DFT results

quadruple perovskite AgCu₃V₄O₁₂ by r²SCAN -> maximum local magnetic moment 0.53 Bohr magnetons, net magnetization 0.00 T
Mn₂RhPb (space group I4̄m2), double counting: fixed, bands: pbesol, kelvin: 600 by PBEsol+DMFT at 600 K with a fixed double counting, paramagnetic -> paramagnetic DMFT band gap 0.0 eV, maximum single-axis long-lived local moment of the paramagnetic phase from DMFT 3.58 Bohr magnetons, max. local √⟨m_z²⟩ (DMFT) 3.73 Bohr magnetons
Ag₂HgSiSeS₃ (space group Pmn2₁) by r²SCAN -> shear elastic modulus 15 GPa, elastic modulus 42 GPa
La2Pt8B (space group Amm2) by r²SCAN -> heat of formation -0.91 eV per atom
wurtz-stannite Cu₂MgSiSe₄ by r2SCANh -> theoretical smallest direct gap 2.06 eV, crystal density 4.68 g/cm^3, energy above the convex hull of competing phases -8 meV/atom; vs lab value: density = 4.676 g/cm³ (orthorhombic, single crystal, calculated from X-ray cell)
Ge₃Se₄ (space group C2/m) by optB86b-vdW -> volume 23.0 Å3/atom
MnGa4 (space group Pnnm) by r²SCAN -> maximum local magnetic moment 3.95 Bohr magnetons, net magnetization 0.00 T, magnitude of the spin polarisation P at the Fermi energy 0.00 %, ferromagnetic stabilization energy relative to the lowest competing magnetic order -66 meV per magnetic atom; vs lab value: MnGa4 (Im-3m): ordered moment = 0.8 μB (for Mn, at 1.5 K, by neutron powder diffraction, on a polycrystal)
CaGeN (space group P4/nmm), (110) surface by r2SCAN+rVV10 -> γ_surf 0.71 J m-2
FeTiO₃ (space group Cc) by r2SCAN+U -> theoretical bandgap energy 1.74 eV
Ga₂AlAsS₃ (space group Cm) by AFQMC on cohesion (with the RPA's size correction) -> auxiliary-field QMC cohesive energy E_coh 3.906 eV per atom, fraction of the cohesive energy due to electron correlation 40 %
Ba(BrO₃)₂ (space group Fdd2) by r²SCAN -> volume 18.1 Å3/atom; vs lab value: Ba(BrO3)2 (C2/c): volume = 17.99 Å³/atom (diffraction)
CsNaPbO3 (space group C2/c) by r2SCAN+rVV10 -> crystal density 6.33 g/cm^3, energy above the convex hull of competing phases 43 meV/atom, cohesive energy 3.68 eV per atom